Formula; Symmetry; Case; Functional; Volume per atom [Å^3/atom]; experiment
ordered Ag2SnSTe1.5Se0.5; P1; -; vdW-DF2; 33.2; -
AlC4Ta2Ti; P2/m; -; rev-vdW-DF2; 10.5; -
CaCdSi; Cmcm; -; DFT-PBEsol; 22.4; -
O8Ru3Zr; Immm; -; DFT-PBEsol; 10.9; -
AgIn3La2; P3m1; P = 6 GPa; DFT-r2SCAN; 25.5; -
AlAsGa3N3; Cm; -; SevenNet-l3i5 (machine-learned potential); 13.9; -
ordered Hg0.75Zn0.25S0.5Te0.5; Pmm2; (001)-plane biaxial strain: -2.4%; PET-OMat-S+D3(BJ) (machine-learned potential); 28.1; -
Co2IrV3; C2/m; -; DFT-r2SCAN; 12.2; -
HfN4NbW2; P3m1; -; DFT-r2SCAN; 10.6; -
ordered Sn0.5Ge0.25Si0.25; P-4m2; -; DFT (LDA); 27.4; -
Al2BInP4; R3m; -; DFT (LDA); 19.0; -
I2KTl; R3m; ε_[11-20] = +3%, uniaxial; r2SCAN+SOC; 44.8; -
BiIr4P4Sb3; P1; -; PET-OMat-S (machine-learned potential); 19.3; -
MgHfPd2; Fm-3m; -; SevenNet-0 (machine-learned potential); 17.4; -
Al3Fe2Mn; P4/mmm; P = 12 GPa; DFT-HSE06; 11.6; -
Ca2Ge; Fm-3m; -0.75% biaxial strain in the (001) plane; DFT-PBEsol; 29.6; unstrained Ca2Ge (P63mc): volume 31.39 Å³/atom (diffraction)